According to PBEsol, cubic TaNbSi₂ (Fm3̄m) has a volume of 15 Å³ per atom.
At the PET-MAD-S 1.6 (machine-learned potential) level, 4H-zinc sulfide (P6₃mc) (starting from the P63mc structure) shows a volume of 20 Å³ per atom. As measured, it has a volume of 19.81 Å³/atom (4-layer polytype, diffraction).
At the vdW-DF-C09 level, hcp rhenium (P6₃/mmc) shows a density of states within about 0.2 eV of the Fermi level of 0.780 states/eV per atom, a Drude plasma energy (mean over directions) of 7.793 eV, a Drude plasma energy (in the basal plane) of 7.149 eV, a Drude plasma energy (along c) of 8.944 eV, a resistivity times mean free path, ρλ (mean over directions) of 5.778 10⁻¹⁶ Ω m² and a resistivity times mean free path, ρλ (in the basal plane) of 6.824 10⁻¹⁶ Ω m².
At the PBE level, tetragonal CdZn₂SeTe₂ (I4̄m2) shows a volume of 30 Å³ per atom.